YBiO4 (P4/nbm, #125) by r²SCAN+rVV10 -> volume 13.0 Å³/atom
RbRhPtPb2 (I-4m2, #119) by DFT-PBE -> volume 29.1 Å³/atom
RbLaO2 (R-3m, #166) by DFT (r2SCAN) -> volume 19.8 Å³/atom; vs experiment: volume 19.82 Å³/atom (diffraction)
CoPt3 (Pm-3m) by DFT (r2SCAN) -> volume 14.5 Å³/atom; vs experiment: volume 14.06 Å³/atom (diffraction)
AuBO3 (P63/mmc, #194) by r²SCAN+rVV10 -> volume 10.9 Å³/atom
kalsilite (KAlSiO4) (P63, #173) by DFT (r2SCAN) -> volume 14.4 Å³/atom; vs experiment: volume 14.35 Å³/atom (diffraction)
Heusler LuCu2In (Fm-3m, #225) by DFT (r2SCAN) -> volume 17.1 Å³/atom; vs experiment: volume 17.24 Å³/atom (diffraction)
Th2Ge2As (I4/mmm) by r²SCAN+rVV10 -> volume 24.7 Å³/atom
ZrIr3B2 (P6/mmm, #191) by DFT (r2SCAN) -> volume 12.9 Å³/atom
Mo2Ni3Si (P63/mmc, #194) by DFT (r2SCAN) -> volume 12.0 Å³/atom
MnP-type NiGe by DFT (r2SCAN) -> volume 13.3 Å³/atom; vs experiment: volume 13.40 Å³/atom (diffraction)
BiIrWO6 (P312, #149) by DFT (r2SCAN) -> volume 13.2 Å³/atom
Sc2HCl (P3m1, #156) by DFT (r2SCAN) -> volume 16.2 Å³/atom
BaSrScAlPo5 (Cmc21) by DFT (r2SCAN) -> volume 36.4 Å³/atom
YAlO3 (R-3c, #167) by r²SCAN+rVV10 -> volume 10.0 Å³/atom; vs experiment: YAlO3 (P63/mmc): volume 12.34 Å³/atom (diffraction)
CsPt2P2 (I4/mmm, #139) by r²SCAN+rVV10 -> volume 23.9 Å³/atom
LaLuO3 (R3c, #161) by DFT (r2SCAN) -> volume 15.0 Å³/atom
LiTiO(PO4) (Pnnm, #58) by DFT (r2SCAN) -> volume 11.7 Å³/atom; vs experiment: LiTiO(PO4) (Pnma): volume 10.67 Å³/atom (diffraction)
CaRu2P2 (I4/mmm, #139) by DFT (r2SCAN) -> volume 16.2 Å³/atom
LiPbI3 (P3m1, #156) by r²SCAN+rVV10 -> volume 38.6 Å³/atom
NbVF6 (P-1) by DFT (r2SCAN) -> volume 14.4 Å³/atom
Ba4Bi2Te (I-42d, #122) by r²SCAN+rVV10 -> volume 41.9 Å³/atom
Ca4B6O13 (I-43m, #217) by DFT (r2SCAN) -> volume 10.7 Å³/atom
AgSe (C2/m) by r²SCAN+D4 -> volume 23.6 Å³/atom
KCoO2 (I-42d, #122) by r²SCAN+U -> volume 15.7 Å³/atom; vs experiment: KCoO2 (P4/nmm): volume 14.36 Å³/atom (diffraction)
Hf6Co7Ga16 (Fm-3m, #225) by DFT (r2SCAN) -> volume 14.6 Å³/atom
RbTmO2 (R-3m, #166) by DFT (r2SCAN) -> volume 16.4 Å³/atom; vs experiment: volume 16.57 Å³/atom (diffraction)
V5Si3 (P63/mcm, #193) by DFT (r2SCAN) -> volume 13.2 Å³/atom; vs experiment: V5Si3 (I4/mcm): volume 13.21 Å³/atom (diffraction)
CsCl-type MnZn by DFT (r2SCAN) -> volume 14.1 Å³/atom; vs experiment: volume 14.47 Å³/atom (diffraction)
α-HfNI by r²SCAN+D4 -> volume 24.1 Å³/atom
Tl2Mg2Te3 (R-3m) by r²SCAN+rVV10 -> volume 30.0 Å³/atom
Np2Ni3As4 (Pm) by DFT (r2SCAN) -> volume 17.5 Å³/atom